Calculated properties

CrN (chromium nitride) (P6_3/mmc, No. 194), -2% axial strain in the [1-100] direction / GGA-PBEsol / density of states within about 0.2 eV of the Fermi level 0.650 states/eV per atom / energy relative to the unstrained cell 5.990 meV/atom / uniaxial stress, positive in tension -12.47 GPa
Cu6Ge (R-3m, No. 166) / GGA-PBEsol / density of states within about 0.2 eV of the Fermi level 0.287 states/eV per atom
Mn3Ga (P6_3/mmc, No. 194), at p = 6 GPa / LDA (remark: not the ground state) / density of states within about 0.2 eV of the Fermi level 1.415 states/eV per atom / spin polarisation near the Fermi level 32.45 % / largest spin moment on one atom 0.658 μB; vs measured: Mn3Ga (I4/mmm) at ambient pressure: ordered moment = 3 μB (powder, for Mn, neutron diffraction)
TiCuPtAl (F-43m, No. 216) / r2SCAN+rVV10 / density of states within about 0.2 eV of the Fermi level 0.366 states/eV per atom / mean Fermi velocity 2.719 10⁵ m/s
Pd2Cu2Sn (C2/m) / HSE / density of states within about 0.2 eV of the Fermi level 0.290 states/eV per atom
Ru2Sb3 (R-3c, No. 167), keeping the Fe2Sb3 lattice / HSE / density of states within about 0.2 eV of the Fermi level 0.479 states/eV per atom
LaTiNi2Ge2 (P-3m1, No. 164), +3% equibiaxial strain in (0001) / WC / density of states within about 0.2 eV of the Fermi level 0.731 states/eV per atom
ScPt5Sb (P4/mmm, No. 123) / revTPSS / density of states within about 0.2 eV of the Fermi level 0.165 states/eV per atom
Mn2S3 (R-3c), -1.5% biaxial strain in the (0001) plane, other dimensions held / r²SCAN / density of states within about 0.2 eV of the Fermi level 0.416 states/eV per atom / largest spin moment on one atom 2.747 μB
V5Te2 (I4/mmm, No. 139) / vdW-DF3-opt1 / density of states within about 0.2 eV of the Fermi level 0.963 states/eV per atom
NbMoS4 (R3m), at 4.5 GPa / LDA (remark: doubtful: the average over energy may be far from the value at the Fermi level itself, and can even change the other way) / density of states within about 0.2 eV of the Fermi level 0.417 states/eV per atom
SrLaRu2Ge2 (P4mm, No. 99), strained +4.5% in shear between [100] and [001] / GGA-PBEsol / density of states within about 0.2 eV of the Fermi level 0.751 states/eV per atom / energy relative to the unstrained cell 3.375 meV/atom / shear stress 1.068 GPa
ScPt2Hg (P4/mmm) / WC / density of states within about 0.2 eV of the Fermi level 0.490 states/eV per atom / mean Fermi velocity 4.964 10⁵ m/s
TiTaRe4 (F-43m, No. 216) / sX-LDA / density of states within about 0.2 eV of the Fermi level 0.922 states/eV per atom
BaZrPI (R3m, No. 160) / MS0 (remark: doubtful: the average over energy may be far from the value at the Fermi level itself, and can even change the other way) / density of states within about 0.2 eV of the Fermi level 0.318 states/eV per atom
In3Ga2As5 (P4/mmm, No. 123) / HSE (remark: doubtful) / density of states within about 0.2 eV of the Fermi level 0.289 states/eV per atom